DFT results

compound, symmetry, system, functional, remark, electron affinity (EA) [eV], experimental value
monoclinic BiSbTe₃, "C2/m, monoclinic", "two-dimensional crystal, 2 monolayers", HSE06@PBE, -, 4.18, -
low cristobalite (SiO₂), -, "(100) face, slab thickness = 10.1 Å", AM05, -, 4.65, "SiO2 (amorphous): electron affinity = 0.9 eV (300 K, approximate)"
MgTe, -, "(10-10) surface slab, about 12 Å thick, with sulfur in place of the outermost tellurium", LAK, -, 2.90, -
tetragonal SnGeO₄, "P-42₁m, tetragonal", "(100) face, slab thickness = 9.2 Å", DFT-PBEsol, -, 6.32, -
LaYGeI2, R3m, "sheet, 1 layer", DFT-HSE06, doubtful, 4.40, -
Hg3O2Cl2, P21/c, "(001) surface, 9.6 Å film", PBE+D4, "doubtful: the cells may differ in a second way, such as a distortion that only some of them made, so their differences needn't come from the stated change", 5.15, -
cubic BaF₂, -, "(111) face, slab thickness = 14.5 Å", DFT-HSE06, -, 0.98, -
CrGaS2Br2, Pmm2, "sheet, 1 layer", rev-vdW-DF2, -, 5.64, -
demicheleite-(I) (BiSI), Pnma, "(010) surface, 6.2 Å film", LAK, -, 4.01, "BiSI (Pnma): electron affinity = 4.3 eV (film, nanostructure, UPS ionisation energy minus optical gap)"
InGa2Al2Sb5, R3m, "(11-20) surface, 4.5 Å film", DFT-PBE, -, 3.79, -
α-quartz GeO₂, "P3₂21, trigonal", "(0001) face, slab thickness = 9.5 Å", HSEsol, -, 4.15, -
1T-HfS2, P-3m1, "sheet, 3 layers", PBE+D3(BJ), -, 5.21, -